We ran r2SCAN on lanthana (La<sub>2</sub>O<sub>3</sub>) (#164) (at 8 gigapascals) and found that its volume is 15.4 Å³/atom. As measured, La2O3 (Ia-3) at ambient pressure has a volume of 18.62 Å³/atom (diffraction).
We ran r²SCAN+rVV10 on Mg<sub>3</sub>ZnSn<sub>2</sub>O<sub>8</sub> (#164) and found that its calculated band gap is 2.12 eV.
We ran PBEsol on K2HgBrCl3 (Cm) and found that its elastic Debye temperature is 154.9 K.
We ran PBEsol on TiS2 (P21/c) and found that its lowest optical phonon at the zone centre (negative if imaginary) is 84.26 cm⁻¹.
We ran r2SCAN on BeAuVO<sub>4</sub> (#82) (remark: doubtful) and found that its hole mass (harmonic mean over directions) is 2.280 m_e.
We ran N12-SX on Rb3Na3As2 (R-3m) and found that its calculated band gap is 0.52 eV.
When MnNi5 (Cmmm) (+1.12% shear strain between [100] and [010]) is calculated with MEAM (force field), the energy relative to the unstrained cell is 0.465 meV/atom and the shear stress is 1.191 GPa.
When α-ThSi2-type LaGe2 (I41/amd) is calculated with PET-MAD-S 1.6 (machine-learned potential), the volume is 23.6 Å³/atom.
We ran r2SCAN on CsAcSe<sub>2</sub> (#194) (biaxially strained by +0.8% in the (11-20) plane) and found that its lattice constant a is 4.643 Å, its lattice constant c is 16.98 Å, its density is 5.464 g/cm³, its mean distance to the nearest neighbour is 3.286 Å, its shortest distance from Cs to its first shell of neighbours is 3.709 Å and its longest distance from Cs to its first shell of neighbours is 3.718 Å.
We ran BEEF-vdW on YNi3Au2 (P6/mmm) and found that its volume is 16.7 Å³/atom.
We ran MACE-MPA-0 (machine-learned potential) on Hf3TiCN3 (Amm2) and found that its shear modulus (Hill average) is 164.6 GPa, its Young's modulus (Hill average) is 410.1 GPa, its Poisson's ratio (Hill average) is 0.246, its longitudinal speed of sound in a polycrystal is 6.470 km/s, its transverse speed of sound in a polycrystal is 3.756 km/s and its elastic Debye temperature is 552.4 K.
We ran PBE0 on Cd<sub>2</sub>Mg<sub>4</sub>S<sub>5</sub>Se (#160) and found that its volume is 24.2 Å³/atom.
We ran HSE06 on YCrF6 (R-3) (-3% biaxial strain in the (0001) plane) (remark: without LO-TO splitting) and found that its highest zone-center phonon frequency is 641 cm-1.
We ran r²SCAN+SOC on PdPt<sub>3</sub> (#139) and found that its volume is 15.2 Å³/atom.
When iridium trifluoride (IrF<sub>3</sub>) (#167) is calculated with mBEEF, the volume is 12.4 Å³/atom. When it is measured, the volume is 12.13 Å³/atom (diffraction).
We ran HSE06 on Ag<sub>2</sub>HgSnSe<sub>4</sub> (#121) and found that its volume is 28.3 Å³/atom. In experiments on Ag2HgSnSe4 (Pmn21), the volume is 27.13 Å³/atom (diffraction).